First-principles data

Within HSEsol, LaEuPo2 in P4/mmm is found to have a calculated band gap of 0.00 eV.

Mg2NiN2 in C2/m was studied in r²SCAN+rVV10, where its calculated band gap equals 0.00 eV.

Within HISS, WSi₅C₆ in P3m1 is found to have a calculated band gap of 0.00 eV.

Within vdW-DF-cx, Bi2N in R-3m is found to have a calculated band gap of 0.00 eV.

V₆CN₅ in P-3m1 was studied in DFT (PBEsol), where its calculated band gap equals 0.00 eV.

Within HISS+SOC, TiRu₂ in Fd-3m is found to have a calculated band gap of 0.00 eV.

Within r²SCAN+D3(BJ)-ATM, zincblende zinc telluride (sheared by +3% between the [001] and [110] axes) is found to have a calculated band gap of 1.75 eV. Experimentally, unstrained ZnTe (F-43m) has a band gap of 2.26 eV (bulk).

KSbS₂ in P-3m1 was studied in HSE06 hybrid DFT, where its calculated band gap equals 1.26 eV. As measured, KSbS2 (C2/c) has a band gap of 1.67 eV (polycrystal, 300 K, database entry flagged as not calculated).